Within MS2, NaVSi2O6 (space group C2/c) is found to have an a of 9.671 Å, a b-axis lattice constant of 8.699 Å, a c of 5.298 Å and a lattice angle β of 107.03 deg. Experimentally, it has a = 9.634, b = 8.741, c = 5.296 Å (on the paper's own axes).

TbIG (Tb3Fe5O12) was studied in DFT-r2SCAN, where its a equals 12.372 Å. Measurements on Tb3Fe5O12 (Ia-3d) find a = 12.436 Å (garnet, 298 K).

cotunnite (PbCl2) (space group Pnma) was studied in r²SCANh, where its a equals 7.669 Å, its b-axis lattice constant equals 4.551 Å and its c equals 9.179 Å. Measurements on it find a = 7.605 Å (compiled crystal data, on the paper's own axes).

Within revPBE+D3, TaCl5 (space group #12) is found to have an a of 18.323 Å, a b-axis lattice constant of 17.819 Å, a c of 5.806 Å and a lattice angle β of 90.47 deg.